cadmoselite (CdSe), using the r2SCAN-rVV10 relaxed structure | AFQMC | cohesive energy 2.61 eV per atom; vs lab value: cohesive energy 484 kJ/mol (heats of formation)
Ca3Al2Si3O12 (Ia-3d) | SCAN | stiffness matrix element C33 332 GPa | stiffness matrix element C44 104 GPa | stiffness matrix element C66 104 GPa; vs lab value: C44 105 GPa (295 K, Brillouin scattering)